DFT results

DFT (PBEsol) run on V3Si5C8 (space group P3m1) finished: formation energy = 0.0 eV/atom
DFT (r2SCAN) run on GaAu2Mg (space group P6_3/mmc) finished: lattice constant a = 4.378 Å, lattice constant c = 8.699 Å, density = 11.22 g/cm³, mean distance to the nearest neighbour = 2.706 Å, shortest distance from Ga to its first shell of neighbours = 2.647 Å, longest distance from Ga to its first shell of neighbours = 2.647 Å [experiment: a = 4.402, c = 8.54 Å (297 K, X-ray diffraction)]
LDA+SOC run on Ni5Al4Ge (space group P4/mmm) finished: density of states within about 0.2 eV of the Fermi level = 0.390 states/eV per atom
AM05 run on RhRb3H6 (space group Fm-3m) finished: calculated band gap = 2.9 eV
hybrid DFT (HSE06) run on PbZn3Sn4Se2Te6 (space group Pm) finished: calculated band gap = 0.4 eV
r²SCAN-L run on PtCr2B2 (space group Immm) (remark: not the ground state; doubtful) finished: density of states within about 0.2 eV of the Fermi level = 0.739 states/eV per atom
rev-vdW-DF2 run on rock-salt HgO (space group Fm-3m) finished: calculated band gap = 0.0 eV [experiment: HgO (Pnma): band gap = 2.21 eV (300 K)]
hybrid DFT (HSE06) run on WMo2O8 (space group P-3m1) (remark: doubtful: it includes the strain energy of another functional's geometry) finished: formation energy = -1.9 eV/atom
DFT (r2SCAN) run on NiBaGe2 (space group Cmcm), same cell size and shape as CaNiGe2 finished: density of states within about 0.2 eV of the Fermi level = 0.526 states/eV per atom, shear modulus (Hill average) = 59.22 GPa, Young's modulus (Hill average) = 156.2 GPa, Poisson's ratio (Hill average) = 0.319, longitudinal speed of sound in a polycrystal = 5.346 km/s, transverse speed of sound in a polycrystal = 2.759 km/s
DFT (r2SCAN) run on Co2Cu5Ni5 (space group C2/m), on the lattice of Co2Pt5Ni5 finished: calculated band gap = 0.0 eV
DFT (r2SCAN) run on SnKCs2OF5 (space group I4mm) finished: electron effective mass = 0.56 m_e
MS-PBEl run on CsRbAs2O5 (space group P1) finished: calculated band gap = 4.2 eV
MACE-MPA-0 (machine-learned potential) run on K2PdNiH6 (space group P-3m1) finished: shear modulus (Hill average) = 15.79 GPa, Young's modulus (Hill average) = 41.18 GPa, elastic constant C11 = 47.74 GPa, elastic constant C12 = 21.28 GPa, elastic constant C13 = 8.77 GPa, elastic constant C33 = 176.4 GPa
PET-OMat-S (machine-learned potential) run on Al2Ru2Co (space group Imm2) finished: bulk modulus = 187 GPa
MACE-MPA-0 (machine-learned potential) run on IrCo5Ni4 (space group P3m1) (remark: without LO-TO splitting) finished: highest zone-center phonon = 260 cm-1
DFT (r2SCAN) run on ZrHfGaC (space group P3m1) finished: formation energy = -0.9 eV/atom
DFT (PBEsol) run on Ga2CdZn3N2O4 (space group P1), +0.75% uniaxial deformation along [100] finished: electron effective mass = 0.12 m_e
RPA@r²SCAN run on NbWTiC3 (space group P3m1) finished: formation energy = -0.5 eV/atom
vdW-DF2 run on Sb2SSeTe (space group C2/m), biaxial ε_∥ = -1%, (100) plane finished: energy relative to the unstrained cell = 1.507 meV/atom, mean in-plane stress, positive in tension = -0.743 GPa
hybrid DFT (HSE06) run on In2AlGa3Li2 (space group Immm) finished: formation energy = -0.1 eV/atom
v2-sregTM run on Ta2MnSe4 (space group C2/m), spins up-up-down finished: density of states within about 0.4 eV of the Fermi level = 0.346 states/eV per atom, spin polarisation near the Fermi level = 4.97 %, largest spin moment on one atom = 4.031 μB
hybrid DFT (HSE06) run on Cd3Pb2SeTe4 (space group Immm) finished: density of states within about 0.2 eV of the Fermi level = 0.116 states/eV per atom
hybrid DFT (HSE06) run on Co7Ni5 (space group Pmm2), +2% uniaxial strain along [001] (remark: doubtful: the cell isn't fully relaxed) finished: calculated band gap = 0.0 eV
PET-MAD-S 1.6 (machine-learned potential) run on Rb2Cd2SbBi (space group P4mm) finished: lowest optical phonon at the zone centre (negative if imaginary) = 40.93 cm⁻¹